Simulation summary

C5H3I2N (space group Fmm2) by r2SCAN+D3(BJ) → harmonic average of the effective mass of holes over crystal directions 1.020 m₀
Ni5Sn intermetallic (space group Cmmm), +3% (001) biaxial strain by r2SCAN-L (remark: doubtful: the average over energy may be far from the value at the Fermi level itself, and can even change the other way) → mean density of states in a window of roughly ±0.2 eV centred on EF 1.412 states/eV per atom
LaAg5Se4 (lanthanum silver selenide) (space group C2/m), -0.8% (100) biaxial strain by PBEsol → volume 23.1 Å^3/atom
Nb4Mn4Ni4Tl3Ga (space group P-43m) by MACE-MPA-0 (machine-learned potential) (remark: not the ground state; without LO-TO splitting) → maximum zone-center phonon frequency (no LO-TO splitting) 203 1/cm
VNb6Au (space group Amm2) by PET-MAD-S 1.6 (machine-learned potential) → volume 17.5 Å^3/atom
KAlSiO4 (space group I-4), -1.5% biaxial strain in the (001) plane by r2SCAN → harmonic average of the effective mass of holes over crystal directions 2.532 m₀, median of the energy distribution of optical transitions 13.86 eV, total energy per atom referenced to zero strain 2.578 meV per atom, mean in-plane stress (negative in compression) -1.606 GPa
Ca2Nb2O7 (calcium niobium oxide) (space group C2/m) by HSE06 → volume 16.0 Å^3/atom [expt.: Ca2Nb2O7 (Pna21): volume 12.73 Å³/atom (293 K, diffraction)]
Sr2ZrPdO6 (space group P4/mmm), P4/mmm order with 67% unlike pairs by PET-OMat-S (machine-learned potential) → energy relative to the Fm-3m ordering 33.95 meV per atom
GdCuSi (gadolinium copper silicide) (space group P6_3/mmc), -1.5% (10-10) biaxial strain by r2SCAN → mean density of states in a window of roughly ±0.2 eV centred on EF 0.301 states/eV per atom, spin polarization near EF 61.78 %, maximum local spin moment 6.823 μ_B
C7H9NO2Se (space group P1), uniaxial strain ∥ [001]: +2.4% by HSE06+D3 → unit-cell edge length a 5.160 Å, cell length b 8.346 Å, unit-cell edge length c 10.12 Å, crystallographic density Dx 1.794 g/cc, mean NN distance 1.186 Å, shortest center-to-vertex distance in the N coordination polyhedron 1.022 Å
Cs2Lu2Bi2S (space group I4/mmm), +1.6% uniaxial strain along [100] by HSE06 → calculated band-gap energy 0.00 eV
In2B3N3P2 (space group R3m) by PET-OMat-S (machine-learned potential) (remark: doubtful: it includes the strain energy of another functional's geometry) → E_form 0.13 eV atom⁻¹